Hf6NiSb2 (P-62m): theory against experiment

Lattice constant c: experiment: 3.641 Å (polycrystal, powder XRD) | calculated: GGA-PBEsol 3.573 Å; r²SCAN 3.621 Å
Lattice constant a: experiment: 7.656 Å (single crystal, single-crystal X-ray diffraction); 7.64 Å (polycrystal, powder XRD) | calculated: r²SCAN 7.668 Å; GGA-PBEsol 7.622 Å